First-principles data

Rh, biaxial ε$_∥$ = -2%, (110) plane / AM05 / volume: 13.0 Å3/atom [lab value: unstrained Rh (Fm-3m): volume 13.75 Å³/atom (diffraction)]
NiSnN2 (I-42d) / DFT-PBEsol / volume: 12.6 Å3/atom
Zr$_3$WSe$_6$ (R-3) / N12 / electronic density of states near the Fermi level (within about 0.2 eV): 0.651 states/eV per atom
Co$_2$Cu$_4$Al$_5$In$_3$ (C2) / DFT-PBEsol / volume: 15.0 Å3/atom
In5N3As2 (R3m) / DFT-r2SCAN / volume: 20.1 Å3/atom
NiPSiO (Pmc21) / DFT-PBEsol / volume: 14.3 Å3/atom
BaYBS4 (C2/m), on the lattice of BaBiBS4 / DFT-r2SCAN / theoretical energy gap: 2.21 eV
MnNi$_5$Fe$_2$ (I4/mmm), biaxial ε$_∥$ = -3%, (001) plane / MACE-MPA-0 (machine-learned potential) / volume: 11.1 Å3/atom
SrAu$_2$In$_2$ (P4/nmm) / DFT-PBEsol (remark: without LO-TO splitting) / highest optical phonon frequency at Γ: 166 cm⁻¹
Be2AlGaSi2P6 (P1) / MACE-MPA-0 (machine-learned potential) / K$_0$: 84 GPa
C$_{12}$Cl$_8$N$_4$S$_2$ (C2/m) / SevenNet-l3i5+D3(BJ) (machine-learned potential) (remark: doubtful: it relaxed to a cell whose proportions differ from the given one's by over 8%) / volume: 17.6 Å3/atom
InAl3As4 (Amm2) / DFT-HSE06 / theoretical energy gap: 1.90 eV
W$_3$MoO$_{12}$ (I4mm) / DFT-PBEsol (remark: doubtful) / average electron effective mass: 0.23 m₀
1T-PdSe2 (P-3m1), +1% uniaxial strain along [1-100] / DFT (LDA) / optical reflectance for 589 nm light: 69.78 % / real part of the complex refractive index at 589 nm: 2.657 / extinction coefficient k at 589 nm: 4.668 / real part of the complex refractive index at 193 nm: 1.770 / extinction coefficient k at 193 nm: 1.097
MnPt$_2$Al (Cmmm) / DFT-r2SCAN (remark: not the ground state) / lowest optical-branch frequency at the BZ center (negative for an imaginary mode): 28.30 cm⁻¹
BiSbS$_3$, two-dimensional structure / DFT-PBEsol / electron affinity (EA): 5.21 eV
Zn$_7$Ni (Fm-3m) / DFT-r2SCAN / volume: 13.3 Å3/atom
Sr2UCu2S5 (C2/m), +3% uniaxial strain along [001] / DFT (LDA) / net magnetic moment μ: 0.20 μB per atom
Sr$_3$Ge$_2$O$_7$ (I4/mmm), +3% uniaxial strain parallel to [110] / DFT-PBEsol / theoretical energy gap: 1.41 eV
Co$_2$IrNi$_3$Ga$_2$ (P-4m2), biaxial ε$_∥$ = +0.75%, (001) plane / DFT-r2SCAN / net magnetic moment μ: 0.59 μB per atom
LuTaO4 (Cmc21), +1% uniaxial strain along [001] / PET-MAD-S 1.6+D3(BJ) (machine-learned potential) / energy difference ΔE with respect to the unstrained lattice: 0.823 meV per atom / σ (uniaxial, tension positive): 2.056 GPa
KNaMnCl$_6$ (P312) / MACE-MPA-0 (machine-learned potential) / heat of formation: -1.45 eV/atom
BaTi2AlO6 (Cm) / SevenNet-l3i5 (machine-learned potential) / volume: 11.4 Å3/atom
C$_4$H$_{10}$N$_2$O$_4$ (P2$_1$2$_1$2$_1$), biaxial ε$_∥$ = -1%, (001) plane / rVV10 / average electron effective mass: 3.40 m₀
Y$_2$Pt$_4$ZnGa$_3$ (P-4m2) / SevenNet-0 (machine-learned potential) / volume: 18.6 Å3/atom
SrNi$_2$Ga$_2$ (I4/mmm) / OFR2 / theoretical energy gap: 0.00 eV
Tl$_2$MgCl$_2$I$_2$ (I4/mmm), under an applied pressure of 1.5 GPa / DFT-PBEsol / VRH shear modulus G: 13.67 GPa / Hill-averaged Young's modulus: 36.14 GPa / elastic tensor component C$_{11}$: 62.51 GPa / elastic tensor component C$_{12}$: 25.92 GPa / elastic tensor component C$_{13}$: 17.46 GPa
H$_4$MnAs$_3$NS$_6$ (R3) / DFT-r2SCAN / heat of formation: -0.40 eV/atom
Bi$_2$MoO$_6$ (Aea2) / PET-OMat-S (machine-learned potential) / volume: 14.6 Å3/atom [lab value: Bi2MoO6 (Pca21): volume 13.62 Å³/atom (diffraction)]
WN$_2$ (R-3m) / DFT-r2SCAN / heat of formation: 0.25 eV/atom
IrCo2Ni2Si10 (R3m) / DFT-PBEsol / electronic density of states near the Fermi level (within about 0.4 eV): 0.226 states/eV per atom
C$_{16}$H$_{22}$Br$_6$F$_2$N$_2$Si (P-1) / r2SCAN+rVV10 / average electron effective mass: 2.21 m₀